crystal  space group  system  functional  remark  result  experiment
CoPdRh6  Fm-3m  -  DFT (r2SCAN)  -  heat of formation 0.1 eV atom⁻¹  -
S2SeSnTi  Pnma  -  hybrid DFT (HSE06)  -  calculated E_gap 0.6 eV  -
NaCdInI2Br2  Pnma  -  the study of doping limits (r²SCAN, against HSE06's band edges)  -  CBM energy minus n-type Fermi-level pinning energy 1.10 eV  -
Fe9Mn3Si4  Amm2  -  DFT (r2SCAN)  -  D_calc 6.89 g cm⁻³; energy relative to the most stable decomposition products 92 meV atom⁻¹; E_coh 4.56 eV atom⁻¹; Fermi-level density of states 0.63 per eV per atom  -
Ni2Si  Pnma  -  DFT (r2SCAN)  -  D_calc 7.56 g cm⁻³; energy relative to the most stable decomposition products -44 meV atom⁻¹; E_coh 5.19 eV atom⁻¹; Fermi-level density of states 0.47 per eV per atom  density = 7.2 g/cm³ (290 K)
Au4C3Ti4  P-6m2  -  DFT (r2SCAN)  -  atomic volume 14 A^3/atom  -
Ba2CaH2O4Zr  P4/mbm  -  an estimate of Ce³⁺'s light (PBEsol ΔSCF and a learned potential's force constants, scaled to measurement)  -  predicted energy of the 5d–4f luminescence of Ce³⁺ 0.88 eV  -
AgO3Os  R-3c  -  DFT (r2SCAN)  -  magnetic moment per atom 0.0 μB/atom  -
Ba2Bi12Te21  R-3  -  r²SCAN+rVV10  -  atomic volume 36 A^3/atom  -
Ga16Ir7Sc6  Fm-3m  -  DFT (r2SCAN)  -  magnetic moment per atom 0.0 μB/atom  -
Mo2NbReRuTi2  Pnma  -  DFT (r2SCAN)  -  atomic volume 15 A^3/atom  -
Zn3Ga10GeAs14  C2  (20-1) surface, slab: large  DFT (r2SCAN)  -  r²SCAN adsorption energy of O 0.29 eV  -
Ba7Sr6Cd(O2)14  P-1  -  DD-r²SCANH with spin-orbit coupling  -  calculated E_gap 6.1 eV  -
GaLi2Pd  F-43m  -  DFT (r2SCAN)  -  heat of formation -0.5 eV atom⁻¹  -
CdFHO  P212121  (010) surface, against: Si  HSE06, as a correction to r²SCAN+rVV10  edges about 1.0 eV higher on a face of like energy  ionisation energy calculated with HSE06 8.16 eV; electron affinity (EA) from the HSE06 hybrid functional 4.34 eV  -
AcAl2  P6/mmm  -  r²SCAN, from the Fermi surface  -  ⟨ħω_p⟩ 3.72 eV  -
PS4Tl3  Pnma  (010) surface  HSE06, as a correction to r²SCAN+rVV10  -  electron affinity (EA) from the HSE06 hybrid functional 2.61 eV  -
F2H12Sr7  P-6  -  DFT (r2SCAN)  -  heat of formation -1.1 eV atom⁻¹  -
LaO7SbSnSr  Imma  (301) surface  DFT (r2SCAN)  may be polar  surface energy 1.5 J m-2  -
LaLi3N2  I-42d  (111) surface  DFT (r2SCAN)  perhaps lowered by a distortion  surface energy 0.3 J m-2  -
H3S3Tb  P63/m  (11-20) surface  DFT (r2SCAN)  -  surface energy 0.1 J m-2  -
LaGdUO6  Imm2  -  hybrid DFT (HSE06)  -  calculated E_gap 3.2 eV  -
B39P40Si  P-4  interstitial hydrogen atom (H_i)  r²SCAN+rVV10  -  E_b of one added H atom -2.09 eV; ΔV_rel(H_i) 7.5 Å3; change in total magnetic moment of the cell on adding one H atom 0.00 μ_B  -
CO2  Pa-3  -  DFT (r2SCAN)  -  magnetic moment per atom 0.0 μB/atom  -